## GeS in R3m, +2% [0001] uniaxial strain, lateral dimensions fixed
RPBE results
calculated band-gap energy: 0.36 eV
expt.: unstrained GeS (orthorhombic, Pnma): band gap 1.65 eV (direct)

## YAgCs₂F₆ in Fm3̄m
PBE0@PBE results
calculated band-gap energy: 6.15 eV

## SnHfGe₂O₈ in I4̄
AM05 results
calculated band-gap energy: 1.94 eV

## Cu₂CsCl₃ in Cmcm, biaxially strained by +4.5% in the (001) plane
PBE0 results
calculated band-gap energy: 4.40 eV
expt.: Cu2CsCl3 (Cmcm): optical gap 4.33 eV (film, 90 K, optical absorption)